Task: estimate the PET-OMat-S (machine-learned potential) result for antiperovskite Sc3InN [Pm-3m] (-1% biaxial strain in the (001) plane).
Answer: volume 17.6 Å³/atom
Experimentally, unstrained Sc3InN (Pm-3m) has a volume of 17.60 Å³/atom (diffraction).

Task: estimate the DFT-PBEsol result for the barium strontium hafnium oxide Ba2SrHf3O9 [P-3m1, No. 164].
Answer: volume 14.1 Å³/atom

Q: What does PBE+D3(BJ) give for ordered WS1.75Se0.25 [P3m1, No. 156] (at p = 1 GPa)?
A: The volume is 17.4 Å³/atom.

Q: What does PBE+D3(BJ) give for the Bi-Sn compound BiSn [Fm-3m, No. 225] (ε_[110] = +2%, uniaxial)?
A: The volume is 31.4 Å³/atom.

Task: estimate the DFT-PBEsol result for body-centered cubic elemental tantalum.
Answer: volume 17.6 Å³/atom
In experiments on Ta (Im-3m), the volume is 18.06 Å³/atom (diffraction).

Q: What does DFT-PBEsol give for the Mn-Fe-Co-Ni compound MnFeCo3Ni3 [P-4m2, No. 115] (at p = 6 GPa)?
A: The volume is 10.3 Å³/atom.

Q: What does SevenNet-0 (machine-learned potential) give for fcc elemental chromium?
A: The volume is 11.9 Å³/atom.
In experiments on it, the volume is 12.46 Å³/atom (diffraction).

Task: estimate the DFT-PBEsol result for MnB2 [P6/mmm] (+0.8% biaxial strain in the (0001) plane).
Answer: volume 7.5 Å³/atom
As measured, unstrained MnB2 (P6/mmm) has a volume of 7.92 Å³/atom (diffraction).